Crystal	Space group	Case	Theory	Remark	Result	observed
tetragonal Hf$_2$Ni$_4$Sb$_4$Zr	I$\bar{4}$2m	-	r²SCAN	signs depend on the cell's orientation	ionic contribution to the electro-optic coefficient r$_{41}$ -0.48 pm/V; ionic contribution to the electro-optic coefficient r$_{63}$ -0.46 pm/V	-
rhombohedral AlMg$_2$O$_6$V	R3	-	r²SCAN	-	elastic constant C$_{15}$ 4.2 GPa	-
monoclinic ordered AgGaTe$_{1.5}$Se$_{0.5}$	C2	free holes	r2SCAN + spin-orbit coupling	The undoped crystal's own electrons and holes change the coefficient by 10 μV/K or more up to 10¹⁸ per cm³ at 900 K, and the second set's often at heavier doping and lower temperature too. Those values hang on the gap, and on giving electrons and holes the same relaxation time. r2SCAN usually makes a gap too narrow. HSE06 gives these bands a gap of 1.11 eV	Seebeck coefficient at 600 K and a carrier concentration of 1e+18 cm⁻³ 529 μV/K; Seebeck coefficient at 600 K and a carrier concentration of 1e+19 cm⁻³ 339 μV/K; Seebeck coefficient at 600 K and a carrier concentration of 1e+20 cm⁻³ 181 μV/K; Seebeck coefficient at 600 K and a carrier concentration of 1e+21 cm⁻³ 72 μV/K	-
triclinic AlO$_6$ScV$_2$	P1	-	r2SCAN+U and HSE06	-	maximum longitudinal piezoelectric coefficient e$_{33}$* 1.42 C/m2; piezoelectric coefficient d$_{33}$ maximized over crystal orientation 6.6 pC/N; maximum shear piezoelectric charge constant 10.8 pC/N; absolute hydrostatic piezoelectric constant d$_h$ 1.4 pC/N; maximum longitudinal piezoelectric voltage coefficient 47.4 mV m/N; maximum k_t² 4.3 %	-
rhombohedral ordered Ga$_{0.5}$Al$_{1.5}$O$_3$	R$\bar{3}$	free holes	r2SCAN + spin-orbit coupling	-	Seebeck coefficient at 600 K and a carrier concentration of 1e+18 cm⁻³ 837 μV/K; Seebeck coefficient at 600 K and a carrier concentration of 1e+19 cm⁻³ 638 μV/K; Seebeck coefficient at 600 K and a carrier concentration of 1e+20 cm⁻³ 440 μV/K; Seebeck coefficient at 600 K and a carrier concentration of 1e+21 cm⁻³ 243 μV/K	-
triclinic Cd(H$_2$PO$_3$)$_2$·H$_2$O	P$\bar{1}$	free holes	r2SCAN + spin-orbit coupling	-	peak relaxation-time-normalized power factor at 300 K 9.0 ×10¹⁰ W/(m K² s); peak relaxation-time-normalized power factor at 600 K 13 ×10¹⁰ W/(m K² s); peak relaxation-time-normalized power factor at 900 K 15 ×10¹⁰ W/(m K² s)	-
SbSiTe3	R-3	holes	HSE06 + spin-orbit coupling	-	peak relaxation-time-normalized power factor at 300 K 6.7 ×10¹⁰ W/(m K² s); peak relaxation-time-normalized power factor at 600 K 19 ×10¹⁰ W/(m K² s); peak relaxation-time-normalized power factor at 900 K 33 ×10¹⁰ W/(m K² s)	-
orthorhombic Li$_2$Si$_2$O$_5$ (lithium disilicate)	Pbcn	-	r²SCAN	-	convex hull distance ΔE$_{hull}$ 2 meV/atom; cohesion energy 5.80 eV/atom; mass per unit volume 2.51 g/cm³	Li2Si2O5 (phase not stated): density 2.45 g/cm³ (single crystal)
Ga2GeO5	Cmcm	-	r²SCAN	-	rms displacement of Ga along the a axis at 298 K 0.062 angstrom; root mean square displacement (RMSD) of Ga along the crystallographic b axis at 298 K 0.072 angstrom; rms displacement of Ga along c at 298 K 0.076 angstrom; rms displacement of Ge along the a axis at 298 K 0.059 angstrom; root mean square displacement (RMSD) of Ge along the crystallographic b axis at 298 K 0.065 angstrom; rms displacement of Ge along c at 298 K 0.057 angstrom	-
AgIrCl2F4	C2/m	-	r²SCAN	-	rms displacement of Cl along the a axis at 298 K 0.124 angstrom; root mean square displacement (RMSD) of Cl along the crystallographic b axis at 298 K 0.159 angstrom; rms displacement of Cl along c at 298 K 0.152 angstrom; rms displacement of F along the a axis at 298 K 0.158 angstrom; root mean square displacement (RMSD) of F along the crystallographic b axis at 298 K 0.181 angstrom; rms displacement of F along c at 298 K 0.181 angstrom	-
wurtzite zinc(II) selenide	-	free holes	PBEsol on HSE06 bands + spin-orbit coupling	-	μ$_{drift}$ (300 K) 66 cm2/V·s; 300 K thermoelectric weighted mobility (μ$_W$) 37 cm2/V·s; D(300 K) 1.7 cm²/s; carrier momentum relaxation time τ$_m$ at T = 300 K 30 fs; acoustic-mode share of the electrical resistance to the nearest 5 per cent 5; transport effective mass at 300 K 0.81 m₀	-
trigonal BiInO$_6$Te	P$\bar{3}$1c	at 600 kelvin	r²SCAN	-	phononic part of the thermal conductivity 2.2 W/m-K; lattice thermal conductivity κ$_l$ in the absence of isotopic disorder 2.2 W/m-K; lattice thermal conductivity of a polycrystal with 100 nm grains 1.9 W/m-K; phonon thermal diffusivity D$_{ph}$ 0.80 mm²/s; volumetric heat capacity at constant volume 2.79 MJ/(m³ K); heat-capacity-weighted phonon–phonon linewidth in per cent of frequency 3.8	-
B2 CuPd	-	-	r²SCAN	-	volume per atom 13.2 Å^3/atom	volume 13.34 Å³/atom (diffraction)
cubic Ba$_2$FeLaO$_6$	Fm$\bar{3}$m	-	r2SCAN+U	-	vibrational contribution to the free energy at 50 K 51 meV/atom; vibrational contribution to the free energy at 100 K 48 meV/atom; vibrational contribution to the free energy at 200 K 34 meV/atom; vibrational contribution to the free energy at 298 K 11 meV/atom; vibrational contribution to the free energy at 600 K -97 meV/atom; vibrational contribution to the free energy at 1000 K -298 meV/atom	-
rhombohedral ordered Ba$_{0.5}$Sr$_{0.5}$O	R$\bar{3}$m	free holes	r2SCAN + spin-orbit coupling	-	Seebeck coefficient at 600 K and a carrier concentration of 1e+18 cm⁻³ 885 μV/K; Seebeck coefficient at 600 K and a carrier concentration of 1e+19 cm⁻³ 687 μV/K; Seebeck coefficient at 600 K and a carrier concentration of 1e+20 cm⁻³ 490 μV/K; Seebeck coefficient at 600 K and a carrier concentration of 1e+21 cm⁻³ 298 μV/K	-
orthorhombic ordered Mg$_{0.5}$Zn$_{0.5}$S	Pna2$_1$	-	r²SCAN	without LO-TO splitting	highest Γ-point phonon frequency 363 1/cm	-
rhombohedral Cr$_3$Mg$_2$S$_8$Ti	R$\bar{3}$m	at 300 kelvin	r²SCAN	-	phonon frequency below which 50% of the heat is carried for a grain size of 100 nm 79 1/cm; phonon frequency below which 90% of the heat is carried for a grain size of 100 nm 209 1/cm	-
BaNi2P4	Immm	holes	HSE06 + spin-orbit coupling	-	Seebeck coefficient at 600 K and a carrier concentration of 1e+18 cm⁻³ 12 μV/K; Seebeck coefficient at 600 K and a carrier concentration of 1e+19 cm⁻³ 12 μV/K; Seebeck coefficient at 600 K and a carrier concentration of 1e+20 cm⁻³ 12 μV/K; Seebeck coefficient at 600 K and a carrier concentration of 1e+21 cm⁻³ 12 μV/K	-
orthorhombic AgO$_8$P$_2$Pd$_2$	Fddd	-	r²SCAN	may be too low, without LO-TO splitting	largest phonon frequency in the Brillouin zone 1052 1/cm	-
HoP5	P21/m	at 300 K	r²SCAN	-	phononic part of the thermal conductivity 7.6 W/m-K; lattice thermal conductivity κ$_l$ in the absence of isotopic disorder 7.6 W/m-K; lattice thermal conductivity of a polycrystal with 100 nm grains 4.1 W/m-K; phonon thermal diffusivity D$_{ph}$ 4.4 mm²/s; volumetric heat capacity at constant volume 1.74 MJ/(m³ K); heat-capacity-weighted phonon–phonon linewidth in per cent of frequency 0.90	-
triclinic Na$_3$O$_{11}$P$_3$Th	P$\bar{1}$	-	r²SCAN	-	largest ω$_{LO}$ among the polar modes 1234 1/cm	-
tetragonal AgGaTe$_4$Zn$_2$	I$\bar{4}$2m	-	HSE06	-	electronic part of the relative permittivity (ε$_{el}$) 8.01; optical index n 2.83; birefringence Δn 0.003; reflectivity below the band gap 0.228; electronic polarisability 38.9 Å³ per formula unit	-
monoclinic C$_4$H$_5$LiO$_6$ (lithium hydrogen tartrate)	P2$_1$	-	r²SCAN	-	n (E ∥ b) 1.470; index of refraction (polarization at polar angle 80° from z, azimuth 180° from x) 1.546; index of refraction (polarization at polar angle 10° from z, azimuth 0° from x) 1.579	-
tetragonal ordered CuIn$_{0.5}$Ga$_{0.5}$S$_2$	I$\bar{4}$	conduction electrons	r2SCAN + spin-orbit coupling	The undoped crystal's own electrons and holes change the coefficient by 10 μV/K or more up to 10¹⁸ per cm³ at 900 K, and the second set's often at heavier doping and lower temperature too. Those values hang on the gap, and on giving electrons and holes the same relaxation time. r2SCAN usually makes a gap too narrow. HSE06 gives these bands a gap of 1.67 eV	peak relaxation-time-normalized power factor at 300 K 1.4 ×10¹⁰ W/(m K² s); peak relaxation-time-normalized power factor at 600 K 3.9 ×10¹⁰ W/(m K² s); peak relaxation-time-normalized power factor at 900 K 7.1 ×10¹⁰ W/(m K² s)	-
tetragonal CoGa$_2$Mn	P4/mmm	-	GGA-PBEsol	-	electron-phonon coupling strength in the minority spin channel 0.26; λ$_{tr}$ (minority spin) 0.29	-
orthorhombic Cl$_2$Cs$_2$MnO$_6$V$_2$	Cmm2	-	r2SCAN+U	-	nearest-neighbour V–O distance 1.62 angstrom; nearest-neighbour Mn–O distance 2.03 angstrom; nearest-neighbour Mn–Cl distance 2.44 angstrom; nearest-neighbour Cs–O distance 3.27 angstrom	-
tetragonal FeO$_6$SbSn	P4$_2$nm	at 300 kelvin	r2SCAN+U	-	lattice thermal conductivity along the a axis 23 W/m-K; lattice thermal conductivity along the b axis 23 W/m-K; lattice thermal conductivity along [001] 26 W/m-K	-
YV6Ge6	P6/mmm	-	r²SCAN	-	EPC constant λ 0.18; relative contribution of the three lowest phonon branches to λ 17 %; superconducting transition temperature 0.00 K; anisotropic superconducting transition temperature 0.00 K; Sommerfeld constant γ including the electron-phonon factor (1 + λ) 10 mJ/(K² mol of formula units); DOS at E$_F$ summed over both spin channels 0.28 per eV per atom	-
monoclinic F$_6$Mn$_3$S$_2$Si	C2	-	r2SCAN+U	-	constant-volume specific heat (Cv, 298 K) 0.658 J g⁻¹ K⁻¹	-
zeta′-Au$_5$Sn	-	-	r²SCAN	-	phonon energy ħω below which 50% of the resistivity ρ(77 K) arises 5.2 meV	-
cubic perovskite caesium calcium bromide	Pm$\bar{3}$m	-	r2SCAN and r2SCAN+rVV10	-	electronic part of the relative permittivity (ε$_{el}$) 2.91; ε$_0$ − ε$_∞$ 6.31; optical index n 1.71; birefringence Δn 0.000; reflectivity below the band gap 0.068; electronic polarisability 16.8 Å³ per formula unit	-
tetragonal ThCl$_4$ (thorium(IV) chloride)	I4$_1$/a	conduction electrons	HSE06 + spin-orbit coupling	The electrons are so heavy that they may hop rather than move in bands, which the calculation assumes	Seebeck coefficient at 300 K and a carrier concentration of 1e+18 cm⁻³ -799 μV/K; Seebeck coefficient at 300 K and a carrier concentration of 1e+19 cm⁻³ -600 μV/K; Seebeck coefficient at 300 K and a carrier concentration of 1e+20 cm⁻³ -402 μV/K; Seebeck coefficient at 300 K and a carrier concentration of 1e+21 cm⁻³ -206 μV/K	-